Calculated properties

Q: What does r2SCAN+D3(BJ)-ATM give for a S-for-O substitution (site 1 of 9) in alpha-Zn3BPO7 (1 out of 28)?
A: The energy of substitution is 3.05 eV.

Q: What does rVV10 give for a neutral In vacancy (next to 1 Ga, 1 S and 2 Se) in GaIn3Se2S2 (No. 8) (24 atoms per supercell)?
A: The total spin moment ms of the cell is 0.906 μB and the largest local spin magnetic moment μ_spin is 0.164 μB.

Task: estimate the DFT-PBEsol result for the (10-10) face of Co4WTa (No. 164) (12.1 Å thick).
Answer: D(E) averaged from about 0.2 eV below to about 0.2 eV above EF 1.410 states/eV per atom

Task: estimate the DFT-r2SCAN result for a Se-for-Si substitution in Ca3SiO (No. 74) (1 out of 6).
Answer: lattice constant a 6.628 Å, lattice parameter b 9.399 Å, unit cell dimension c 6.656 Å, avg. dopant–NN distance (12 neighbors) 3.396 Å and lattice volume change on a per-atom basis -0.058 %

Q: What does DFT-HSE06 give for a neutral W vacancy in NbW2TiSe8 (No. 187) (36 atoms per supercell)?
A: The D(E) averaged from about 0.4 eV below to about 0.4 eV above EF is 0.371 states/eV per atom.

Task: estimate the WC result for YB2C2 (No. 140).
Answer: D(E) averaged from about 0.2 eV below to about 0.2 eV above EF 0.170 states/eV per atom

Task: estimate the DFT (LDA) result for a Se-for-Sb substitution (site 4 of 6) in Al3In5Sb8 (No. 38) (1 out of 16).
Answer: calculated HOMO-LUMO gap 0.000 eV

Task: estimate the DFT-PBEsol result for a Pt-for-Ag substitution in Zn5AgPd4 (No. 123) (1 out of 4).
Answer: D(E) averaged from about 0.4 eV below to about 0.4 eV above EF 0.261 states/eV per atom

Task: estimate the DFT-PBEsol result for ZnNiIrTa (No. 119).
Answer: D(E) averaged from about 0.4 eV below to about 0.4 eV above EF 0.531 states/eV per atom

Task: estimate the r2SCAN+rVV10 result for an Al-for-Se substitution in AgSe2NbO7 (No. 63) (1 out of 8).
Answer: calculated largest Eg near the Fermi energy 1.428 eV and calculated HOMO-LUMO gap 0.326 eV
Experimentally, undoped AgSe2NbO7 (Cmcm) has a band gap of 3.12 eV (powder, 295 K, diffuse reflectance).

Task: estimate the PBEsol+DMFT result for a neutral O vacancy (next to 2 Fe) in Fe2HfBa3O9 (No. 164) (30 atoms per supercell).
Answer: largest persistent d-electron local moment in the paramagnet 4.415 μB and largest instantaneous d-shell magnetic moment 4.481 μB

Task: estimate the DFT-r2SCAN result for a neutral Pt-on-Co antisite defect in PtCo4Nb (No. 216) (24-atom supercell, referenced to the pure elements).
Answer: formation enthalpy 0.03 eV

Q: What does DFT-PBEsol give for the (001) surface of alpha-cristobalite BeF2 (P41212) (8.3 Å film)?
A: The electron affinity is 2.44 eV.

Task: estimate the DFT-r2SCAN result for TiBi2 (I4/mcm).
Answer: lattice constant a 7.023 Å, unit cell dimension c 5.895 Å, calculated density 10.64 g cm⁻³, average nearest-neighbor distance ⟨dNN⟩ 3.004 Å and minimum atomic pair distance r_min 2.947 Å

Q: What does DFT-r2SCAN give for the (11-20) face of LiRbGeF6 (No. 149) (10.4 Å thick)?
A: The calculated minimum direct band gap is 4.151 eV.

Q: What does DFT-PBEsol give for neutral N in an interstitial position in InCu4Ca (No. 216) (24-atom supercell, referenced to the pure elements)?
A: The formation enthalpy is 0.96 eV.

Q: What does DFT-r2SCAN give for a Sb-for-Sn substitution in Sn2Hf3S2Se8 (No. 164) (1 out of 6) (remark: doubtful: it includes the strain energy of another functional's geometry)?
A: The energy of substitution is 0.95 eV.

Q: What does DFT (LDA) give for NbTaCr2F12 (No. 139)?
A: The magnetization M is 0.28 Bohr magnetons per atom.

Task: estimate the DFT-HSE06 result for a neutral Au-on-Ag antisite in Au2AgSn (P4/mmm) (32-atom cell).
Answer: D(E) averaged from about 0.4 eV below to about 0.4 eV above EF 0.257 states/eV per atom

Task: estimate the rVV10 result for the neutral Se self-interstitial in Ga8TeSe5S2 (No. 156) (48-atom supercell, referenced to the pure elements).
Answer: formation enthalpy 0.86 eV

Task: estimate the DFT-HSE06 result for a Hf-for-Sc substitution (next to 5 Br and 1 Co) in CoSc7Br12 (No. 148) (7.14% Hf-doped).
Answer: calculated HOMO-LUMO gap 0.747 eV, total spin moment ms of the cell 1 μB and largest local spin magnetic moment μ_spin 0.654 μB

Q: What does DFT-r2SCAN give for the (010) surface of Pd5Te (C2/m) (7.9 Å film)?
A: The E_surf is 1.47 J m⁻².

Task: estimate the DFT-PBEsol result for Ge10SnSi3C2 (Cm).
Answer: atomic volume 19.7 Å³/atom

Q: What does DFT-PBEsol give for a neutral Sn vacancy (4-fold site) in La2Rh4CuSn3 (P-4m2) (30-atom cell, from the pure elements)?
A: The formation enthalpy is 2.18 eV.

Q: What does SevenNet-l3i5 (machine-learned potential) give for AlCo2Ta2Sb (No. 122)?
A: The shear modulus (VRH average) is 46.13 GPa, the aggregate Young's modulus Y (VRH) is 125.6 GPa, the stiffness matrix element C11 is 234.7 GPa, the stiffness matrix element C12 is 108.4 GPa, the stiffness matrix element C13 is 110.4 GPa and the stiffness matrix element C33 is 234.2 GPa.

Q: What does MS-B86bl give for the (10-10) face of Al6Ga2Fe (No. 189) (18.2 Å thick)?
A: The magnetization M is 0.08 Bohr magnetons per atom.

Task: estimate the PBEsol+D3(BJ) result for tetragonal perovskite SrCsCl3.
Answer: shear modulus (VRH average) 9.69 GPa, aggregate Young's modulus Y (VRH) 25.92 GPa, stiffness matrix element C11 32.90 GPa, stiffness matrix element C12 23.07 GPa, stiffness matrix element C13 17.12 GPa and stiffness matrix element C33 65.50 GPa

Q: What does vdW-DF-C09 give for In3MgLa4 (No. 166) (remark: doubtful: it includes the strain energy of another functional's geometry)?
A: The E_form is -0.41 eV atom⁻¹.

Q: What does DFT-r2SCAN give for a Fe-for-Co substitution in SnCoCuS4 (No. 74) (1 out of 4)?
A: The energy of substitution is 0.33 eV.

Q: What does r2SCAN+D3(BJ) give for VWS2Se2 (No. 1)?
A: The lattice constant a is 3.235 Å, the lattice parameter b is 5.617 Å and the unit cell dimension c is 12.79 Å.

Q: What does PBE0@PBE give for Li2CN2 (No. 139)?
A: The calculated VBM–CBM gap is 5.60 eV.

Task: estimate the DFT-PBEsol result for the (010) face of LaCO (No. 12) (5.9 Å thick).
Answer: average nearest-neighbor distance ⟨dNN⟩ 1.941 Å, slab thickness d between the centres of the outermost atoms 4.038 Å and minimum atomic pair distance r_min 1.263 Å